compound, space group, system, functional, remark, result, measured
Li2CN2 (dilithium cyanamide), "I4/mmm, #139", at 6 GPa, DFT-PBEsol, -, hole mass (harmonic mean over directions) 1.012 m_e; elastic constant C11 78.64 GPa; elastic constant C12 58.31 GPa; elastic constant C13 70.91 GPa; elastic constant C33 195.0 GPa, -
β-dimagnesium silicide, -, -, PET-OMAD-S (machine-learned potential), -, shear modulus (Hill average) 40.95 GPa; Young's modulus (Hill average) 97.18 GPa; elastic constant C11 107.3 GPa; elastic constant C12 23.81 GPa; elastic constant C44 40.43 GPa; Poisson's ratio (Hill average) 0.186, "shear modulus = 47.6 GPa (Voigt average from measured stiffnesses), Young's modulus = 120 GPa (antifluorite), C11 = 121 GPa (300 K), C12 = 22 GPa (300 K), C44 = 46.4 GPa (sound velocities), Poisson's ratio = 0.18"
CuAu-ordered GaAlN2, P-4m2, +2.4% biaxial strain in the (001) plane, DFT-PBE, -, mean electron mass 0.25 electron masses, -
alpha-ditantalum carbide, -, at 9 GPa, DFT (LDA), -, lowest optical phonon at the zone centre (negative if imaginary) 136.9 cm⁻¹, -
rock salt calcium monoselenide, "Fm-3m, #225", -, DFT-PBEsol, -, volume 25 Å³ per atom, -
B1 lithium chloride, -, -1.5% biaxial strain in the (110) plane, PET-MAD-S 1.6 (machine-learned potential), -, "energy relative to the unstrained cell 1.808 meV/atom; mean in-plane stress, positive in tension -1.175 GPa", -
BeCdSSe, P3m1, -0.75% biaxial strain in the (0001) plane, GLLB-SC, -, hole mass (harmonic mean over directions) 0.459 m_e, -
Al2InN3, "I-4m2, #119", -4.5% biaxial strain in the (001) plane, DFT-PBEsol, -, volume 11 Å³ per atom, -
vacancy-ordered double perovskite rubidium chloroplatinate, -, -, DFT (LDA), -, calculated band gap 1.4 eV, -
AlB3N4, "P-4m2, #115", -1.5% biaxial strain in the (100) plane, DFT-PBEsol, -, longitudinal speed of sound in a polycrystal 13.96 km/s; transverse speed of sound in a polycrystal 8.475 km/s; elastic Debye temperature 1477 K, -
Be (beryllium), "P63/mmc, #194", -, DFT-r2SCAN, -, volume 8 Å³ per atom, volume = 8.11 Å³/atom (diffraction)
TiPtRuNb, "P4mm, #99", -, DFT (LDA), -, mean Fermi velocity 3.623 10⁵ m/s, -
In3As2Sb, "I-4m2, #119", -, DFT-PBEsol, -, bulk modulus 51 GPa, -
L10 CuNi, -, -, MACE-MPA-0 (machine-learned potential), -, energy of formation 0.0 eV per atom, -
Li2ZrN2, P-3m1, -, DFT-PBEsol, -, hole mass (harmonic mean over directions) 0.496 m_e; shear modulus (Hill average) 119.6 GPa; Young's modulus (Hill average) 279.2 GPa; elastic constant C11 366.6 GPa; elastic constant C12 68.40 GPa, -
VMoN2, P-6m2, -, DFT-r2SCAN, -, density of states within about 0.2 eV of the Fermi level 0.533 states/eV per atom, -
zinc-blende CdS, F-43m, -2.25% biaxial strain in the (111) plane, GLLB-SC, -, hole mass (harmonic mean over directions) 0.404 m_e, unstrained CdS (phase not stated): hole mass = 0.8 m_e (weighted average)
HfMoN2, P-6m2, -, DFT-PBE, -, energy of formation -0.8 eV per atom, -
NiSi3P4, "I-42m, #121", -3% biaxial strain in the (001) plane, DFT-PBEsol, -, "energy relative to the unstrained cell 17.95 meV/atom; mean in-plane stress, positive in tension -5.681 GPa", -
ordered Cd0.5Zn0.5Se, "P-4m2, #115", -, PET-OMat-S (machine-learned potential), -, mean lattice thermal conductivity at 300 K 6.925 W/(m K); lattice thermal conductivity across the c axis at 300 K 7.145 W/(m K); lattice thermal conductivity along the c axis at 300 K 6.485 W/(m K); mean lattice thermal conductivity at 300 K with a single isotope of each element 7.083 W/(m K), -
Cs2AuSbCl6, Fm-3m, on the lattice of Cs2AgSbCl6, PBEsol+D3, doubtful: the gap is so narrow that the bands may be crossed or inverted, calculated smallest direct gap 1.371 eV, -
SnCdS2, "P-4m2, #115", -, DFT-PBEsol, -, calculated smallest direct gap 0.802 eV, -
B2 WMo, Pm-3m, -, DFT-r2SCAN, -, density of states within about 0.2 eV of the Fermi level 0.485 states/eV per atom, -
rock salt strontium monotelluride, -, -, DFT-PBEsol, -, volume 36 Å³ per atom, -